DFT results

Crystal  Space group  System  Method  Result  experiment
anatase TiO2  -  (001) in-plane biaxial strain of -1.6%  MS2  computed E_g (direct) 2.981 eV  unstrained TiO2 (anatase, I41/amd): smallest direct gap = 3.98 eV (experiment quoted from earlier work)
CsHF  C2/m  under uniaxial strain of +1.5% in the [100] direction  PET-OMAD-S (machine-learned potential)  strain energy 0.567 meV per atom; uniaxial stress (tension positive) 0.514 GPa  -
In2Al2PSb3  R3m  -  LDA  cell volume per atom 28.9 A^3/atom  -
V2Hf2C3N  Pmmm  using the Hf2Ta2C3N cell parameters  r2SCAN  DOS near E_F (about ±0.2 eV) 0.405 states/eV per atom  -